Q: What does PBE give for δ-AlH3O3 (-2% biaxial strain in the (001) plane)?
A: The lattice constant a is 5.014 Å, the lattice constant b is 5.053 Å, the lattice constant c is 7.319 Å, the density is 2.794 g/cm³, the mean distance to the nearest neighbour is 1.126 Å and the shortest distance from H to its first shell of neighbours is 0.989 Å.
In the lab, AlH3O3 (P212121) shows a = 5.063 Å (neutron diffraction, on the paper's own axes). In the lab, unstrained AlH3O3 (gibbsite, P21/c) shows a density of 2.35 g/cm³ (specific gravity).

Q: What does PBEsol give for CuFePt2F12 in P-1 (-2.25% uniaxial strain along [100])?
A: The net magnetic moment is 0.31 μB per atom.

Q: What does MACE-MPA-0 (machine-learned potential) give for As2BaCoCu in I-4m2 (-1% biaxial strain in the (001) plane)?
A: The energy relative to the unstrained cell is 0.802 meV/atom and the mean in-plane stress, positive in tension is -0.619 GPa.

Task: estimate the Stillinger-Weber (force field) result for HgSe2Zn in R3m (+2.4% biaxial strain in the (11-20) plane).
Answer: energy relative to the unstrained cell 8.561 meV/atom and mean in-plane stress, positive in tension 2.245 GPa

Task: estimate the HSE06+D3(BJ) result for Al4AsGaP4 in R3m (at 4 GPa).
Answer: calculated smallest direct gap 2.921 eV

Task: estimate the PBEsol result for N8Nb4Ta3V in Cm (+2.4% biaxial strain in the (001) plane).
Answer: density of states within about 0.4 eV of the Fermi level 0.145 states/eV per atom, energy relative to the unstrained cell 26.75 meV/atom and mean in-plane stress, positive in tension 16.39 GPa

Task: estimate the r²SCAN result for GeO8Si3 in C2.
Answer: calculated band gap 5.62 eV

Task: estimate the PBE result for a 2D sheet of Mo3S6Se2Ti (+2% biaxial strain in its plane).
Answer: energy relative to the unstrained cell 9.051 meV/atom and mean in-plane stress, positive in tension 2.417 N/m